Compound; Space group; Case; Functional; Remark; Result; experiment
SrIn2P2; P6_3/mmc, No. 194; +3% [0001] uniaxial strain, lateral dimensions fixed; DFT-PBEsol; -; "average distance from each atom to its closest neighbor 2.725 Å; shortest bond length from Sr to its first coordination sphere 3.089 Å; distance from strontium to the furthest atom in its first coordination sphere 3.089 Å"; -
NiCuAl3; P3m1, No. 156; -; DFT-PBE; -; bulk resistivity × MFP, c direction 17.76 10⁻¹⁶ Ω m²; -
wurtzite InP; P63mc; -; DFT-PBE; -; "c33 120.2 GPa; c44 25.94 GPa; Poisson's ratio (Voigt–Reuss–Hill average) 0.278; empirically predicted hardness HV 4.692 GPa; longitudinal sound velocity vl (polycrystalline) 4.695 km s⁻¹; aggregate shear-wave velocity VS 2.605 km s⁻¹"; "InP (F-43m): Vickers hardness 4.2 GPa, transverse speed of sound 3.08 km/s; InP (zincblende, F-43m): Poisson's ratio 0.369 (300 K, stress and strain within {111} plane; derived from measured elastic constants, ultrasonic wave velocity), longitudinal speed of sound 5.13 km/s (300 K)"
ScB3N4; Pmm2; -; vdW-DF; doubtful: it includes the strain energy of another functional's geometry; E_form -0.70 eV/atom; -
InGa2P2As; P3m1; at 4 GPa; DFT-PBEsol; -; lowest q = 0 optical phonon frequency ν_opt (minus sign if imaginary) 39.66 cm⁻¹; -
LaYAl2O6; R32, No. 155; (0001)-plane biaxial strain: +2.4%, cell clamped out of plane; DFT (LDA); -; calculated band gap 4.37 eV; -
In3Al2P5; R3m, No. 160; uniaxial strain ∥ [0001]: +2.4%; DFT-r2SCAN; -; calculated band gap 1.50 eV; In3Al2P5 (alloy, P63mc): band gap 2.23 eV (nanostructure, 300 K, photoluminescence)
HfTi2V2N5; Immm, No. 71; +1.5% [100]/[001] shear strain; DFT-PBE; -; D(E) averaged from about 0.2 eV below to about 0.2 eV above EF 0.633 states/eV per atom; -